Calculated properties

Within HSE06, NbCsCl6 [R-3, rhombohedral] (at p = 2 GPa) (remark: without LO-TO splitting) is found to have a top zone-centre optical mode of 379 cm-1.
Within r2SCAN, ZrFe4Au [F-43m] (-1.5% biaxial strain in the (001) plane, other dimensions held) (remark: without LO-TO splitting) is found to have a top zone-centre optical mode of 376 cm-1.
AgNaSe [F-43m, cubic] was studied in PBEsol (remark: without LO-TO splitting), where its top zone-centre optical mode equals 211 cm-1.
CoMgGe [P4/nmm, tetragonal] (+0.75% equibiaxial strain in (001)) was studied in HISS (remark: without LO-TO splitting), where its top zone-centre optical mode equals 312 cm-1.
TiSnPtS6 [P3m1] was studied in rVV10 (remark: doubtful: the cells may differ in a second way, such as a distortion that only some of them made, so their differences needn't come from the stated change; without LO-TO splitting), where its top zone-centre optical mode equals 349 cm-1.
TiV2MoSe6 [R3] was studied in PBEsol (remark: doubtful; without LO-TO splitting), where its top zone-centre optical mode equals 287 cm-1.
NaO2F2 [C2/m] was studied in LDA (remark: without LO-TO splitting), where its top zone-centre optical mode equals 1641 cm-1.
Within MACE-MPA-0 (machine-learned potential), FeNb3 [Fm-3m, cubic] (at the lattice parameters of Nb3Ru) (remark: without LO-TO splitting) is found to have a top zone-centre optical mode of 219 cm-1.
Within BEEF-vdW, Ga2Cd2S5 [P-3m1, trigonal] (remark: without LO-TO splitting) is found to have a top zone-centre optical mode of 424 cm-1.
Within PBEsol, Th3As4 [R-3m, rhombohedral] (remark: without LO-TO splitting) is found to have a top zone-centre optical mode of 189 cm-1.
Within PBEsol, Zn2Mg4Te3S3 [P1, triclinic] (remark: without LO-TO splitting) is found to have a top zone-centre optical mode of 343 cm-1.
Within PET-OMat-S (machine-learned potential), ordered Ta0.5Nb0.5P [Pmm2, orthorhombic] (-0.75% equibiaxial strain in (010)) (remark: without LO-TO splitting) is found to have a top zone-centre optical mode of 391 cm-1.
Within MACE-MPA-0 (machine-learned potential), GaCdIr2 [P4/mmm, tetragonal] (remark: doubtful: it relaxed to a cell whose proportions differ from the given one's by over 8%; without LO-TO splitting) is found to have a top zone-centre optical mode of 181 cm-1.
Within r2SCAN, NiAs-type AlP [P6_3/mmc, hexagonal] (remark: without LO-TO splitting) is found to have a top zone-centre optical mode of 456 cm-1.
Within MACE-MPA-0+D3(BJ) (machine-learned potential), RuLaBa2O6 [P-1, triclinic] (-0.5% equibiaxial strain in (100)) (remark: not the ground state; without LO-TO splitting) is found to have a top zone-centre optical mode of 721 cm-1.
Within PET-MAD-S 1.6 (machine-learned potential), Pd2B [Pnnm, orthorhombic] (remark: without LO-TO splitting) is found to have a top zone-centre optical mode of 568 cm-1.
Within PBEsol, Pt2Mo-type Ni2Mo [Immm, orthorhombic] (-4.5% equibiaxial strain in (001)) (remark: without LO-TO splitting) is found to have a top zone-centre optical mode of 302 cm-1.
In experiments on NiSi (Pnma), the highest zone-centre phonon is 398 cm⁻¹ (film, Raman scattering at room temperature). Within HSE06, NiSi [P4/nmm, tetragonal] (at the lattice parameters of PdSi) (remark: without LO-TO splitting) is found to have a top zone-centre optical mode of 287 cm-1.
Within PBEsol, TlYK2I6 [R3, rhombohedral] (remark: without LO-TO splitting) is found to have a top zone-centre optical mode of 153 cm-1.
Within HSE06, Ga2S2Te [Cc, monoclinic] (-1.5% [100] uniaxial strain) (remark: without LO-TO splitting) is found to have a top zone-centre optical mode of 394 cm-1.
Within MACE-MPA-0 (machine-learned potential), Tl2SeSO5 [P1, triclinic] (at the lattice parameters of Cs2SeSO5) (remark: without LO-TO splitting) is found to have a top zone-centre optical mode of 961 cm-1.
ErCsS2 [R-3m, rhombohedral] (+2.4% equibiaxial strain in (0001)) was studied in PBEsol (remark: without LO-TO splitting), where its top zone-centre optical mode equals 248 cm-1.
double perovskite TaLa2NaO6 (+1% [100] uniaxial strain) was studied in PBEsol (remark: without LO-TO splitting), where its top zone-centre optical mode equals 724 cm-1.
VZrTa3N5 [P3m1, trigonal] was studied in PBEsol (remark: without LO-TO splitting), where its top zone-centre optical mode equals 631 cm-1.